Calculated properties

Within revPBE, hexagonal La2O3 in P-3m1, #164 (+3% biaxial strain in the (0001) plane, other dimensions held) is found to have a calculated band gap of 3.66 eV. Experimentally, unstrained La2O3 (P-3m1) has a band gap of 6.0 eV.
rhombohedral ordered In0.25Ga0.75P in R3m, #160 (+2.4% uniaxial strain along [1-100]) was studied in GW (G0W0 from PBE), where its calculated band gap equals 1.49 eV.
Mg2ZnO3 in C2/c was studied in r2SCAN0, where its calculated band gap equals 5.45 eV.
Within PBEsol+D3(BJ), cubic Mg3CTe in Pm-3m, #221 (+0.8% biaxial strain in the (001) plane) is found to have a calculated band gap of 0.69 eV.
Li4NaF5 in I4/mmm was studied in HSE06, where its calculated band gap equals 10.24 eV.
tetragonal ordered Cd0.5Mg0.375Zn0.125Te in I-4m2, #119 was studied in PBEsol, where its calculated band gap equals 1.18 eV.
Ca5CdO6 in Cm (-0.75% uniaxial strain along [100]) was studied in PBE, where its calculated band gap equals 2.45 eV.
Within GW (G0W0 from PBEsol), rhombohedral ordered AlP0.5As0.5 in R3m, #160 is found to have a calculated band gap of 2.00 eV.
Within PBEsol, Mg2AuCd in Fm-3m is found to have a calculated band gap of 0.00 eV.
Within LDA, γ-Zn3P2O8 in P21/c (+4.5% shear strain between [001] and [010]) is found to have a calculated band gap of 3.84 eV.
Within PBEsol, tetragonal LuHgAlC2 in P-4m2, #115 (remark: doubtful: the gap is so narrow that the bands may be crossed or inverted) is found to have a calculated band gap of 0.10 eV.
rutile SnO2 in P42/mnm, #136 was studied in HSE06@PBE, where its calculated band gap equals 2.73 eV. In experiments on SnO2 (P42/mnm), the band gap is 3.6 eV (300 K, optical).